DFT results

| Formula | Space group | System | lab value | Method | Remark | Result |
|---|---|---|---|---|---|---|
| HfZr₂S₃Se₃ | P3m1 | - | - | DFT-LDA | - | theoretical direct band gap 1.137 eV |
| CaCO₃ | Pnma | - | - | GGA-PBE | doubtful | harmonic mean of the directional hole effective masses 2.867 m_0 |
| Ti2CSi | Pmm2 | +1.6% biaxial strain in the (001) plane | - | GGA-PBEsol | - | longest Ti–X distance (X = first-shell neighbor) 2.222 angstrom; lattice strain Δd/d_0 of the (001) planes -1.068 % |
| TiMoCoAu | P4mm | - | - | PET-OMAD-S (machine-learned potential) | - | average volume per atom 14.4 A^3/atom |
| ordered MgS₀.₈Se₀.₂ | R3m | - | - | PET-OMAD-S (machine-learned potential) | - | C44 13.59 GPa |
| AgIn | P6̄m2 | +3% (0001) biaxial strain | - | PET-OMat-S (machine-learned potential) | - | average volume per atom 22.3 A^3/atom |
| monoclinic TiO | C2/m | - | - | PBEsol+U | - | electronic density of states near the Fermi level (within about 0.2 eV) 0.302 states/eV per atom |
| Ta₂Nb₂WC₅ | R3̄m | - | - | PW91 | doubtful: it includes the strain energy of another functional's geometry | formation energy from the elements -0.46 eV/atom |
| ScPb2TaO6 | Amm2 | -1% biaxial strain in the (001) plane | - | GGA-PBE | - | lowest zone-center optical phonon frequency (negative if imaginary) 48.47 cm-1 |
| Zn₆Se₅Te | R3 | - | - | GLLB-SC | - | CBM effective mass 0.13 m_0 |
| CdI2-type FeBr2 | P-3m1 | -1% uniaxial strain along [11-20] | unstrained FeBr2 (P-3m1): volume 25.63 Å³/atom (293 K, diffraction) | DFT-LDA | - | average volume per atom 22.1 A^3/atom |
| tetragonal rutile SnO₂ | - | - | bulk modulus 205 GPa | DFT-LDA | - | K_0 207 GPa |
| CdHgZnS₃ | P3m1 | shear strain of +4.5% between the [11̄00] and [112̄0] directions | - | CHGNet 0.3.0 (machine-learned potential) | - | elastic strain energy 1.270 meV/atom; shear stress 0.409 GPa |
| LiTaO3 | Cmcm | - | LiTaO3 (R3c): smallest direct gap 4.9 eV (298 K) | HSE | - | theoretical direct band gap 5.348 eV |
| delafossite CuTaN₂ | - | - | a = 3.136, c = 17.438 Å (293 K, diffraction) | r²SCAN | - | a 3.143 angstrom; length of lattice vector c 17.43 angstrom; mass density 9.105 g/cm³; mean nearest-neighbor separation 1.912 angstrom; shortest N–neighbor distance in the first coordination shell 1.850 angstrom; longest N–X distance (X = first-shell neighbor) 1.850 angstrom |
| Ru₂NiCu | R3̄m | - | - | PET-OMat-S (machine-learned potential) | without LO-TO splitting | ω_max(Γ) 255 cm-1 |